{"formula": "FeCoPtNi", "sg": "Pmmm", "case": "-0.5% uniaxial strain along [010]", "xc": "DFT (PBEsol)", "lattice constant a [Å]": 3.591, "lattice constant b [Å]": 3.590, "lattice constant c [Å]": 3.691, "density [g/cm³]": 12.86, "mean distance to the nearest neighbour [Å]": 2.539, "shortest distance from Pt to its first shell of neighbours [Å]": 2.539}
{"formula": "GaN", "case": "+2.4% biaxial strain in the (11-20) plane", "xc": "DFT (PBE)", "volume [Å³/atom]": 12.2, "lab value": "unstrained GaN (P63mc): volume = 11.52 Å³/atom (diffraction)"}
{"formula": "SnC₈Si", "sg": "P1", "case": "P1 order with 80% unlike pairs", "xc": "r2SCAN meta-GGA", "hole mass (harmonic mean over directions) [m_e]": 0.642}
{"formula": "ZrMoN₂", "sg": "P6̄m2", "case": "+0.5% biaxial strain in the (0001) plane", "xc": "PET-OMAD-S (machine-learned potential)", "remark": "without LO-TO splitting", "highest zone-center phonon [cm-1]": 578}
{"formula": "brownmillerite-type Sr₂In₂O₅", "case": "-0.8% uniaxial strain along [100]", "xc": "DFT (PBEsol)", "electron effective mass [m_e]": 0.30}
{"formula": "Ga₃PAs₂", "sg": "Imm2", "xc": "PBE0@PBE", "calculated band gap [eV]": 2.30}
{"formula": "In₄SbAs₃", "sg": "P4̄3m", "xc": "MACE-MPA-0 (machine-learned potential)", "shear modulus (Hill average) [GPa]": 18.61, "Young's modulus (Hill average) [GPa]": 49.38, "elastic constant C11 [GPa]": 61.38, "elastic constant C12 [GPa]": 40.54, "elastic constant C44 [GPa]": 27.43, "Poisson's ratio (Hill average)": 0.327}
{"formula": "Ga6AsSb5", "sg": "Cm", "xc": "r2SCAN meta-GGA", "formation energy [eV/atom]": -0.25}
{"formula": "RuCo₂PdSi₈", "sg": "P4/mmm", "case": "at 4 GPa", "xc": "DFT (PBE)", "density of states within about 0.4 eV of the Fermi level [states/eV per atom]": 0.320}
{"formula": "PbHgSe2", "case": "sheet, +1.5% biaxial strain in its plane", "xc": "r2SCAN meta-GGA", "mean distance to the nearest neighbour [Å]": 2.725, "height between the outermost atoms [Å]": 5.070, "shortest distance from Hg to its first shell of neighbours [Å]": 2.595, "longest distance from Hg to its first shell of neighbours [Å]": 2.595}
{"formula": "Pt₃S₂Se₄", "sg": "P3̄m1", "xc": "DFT-LDA", "remark": "doubtful", "density of states within about 0.2 eV of the Fermi level [states/eV per atom]": 0.204}
{"formula": "Pt3Te2", "case": "sheet, -2% biaxial strain in its plane", "xc": "DFT (PBE)", "mean in-plane stress, positive in tension [N/m]": -4.268}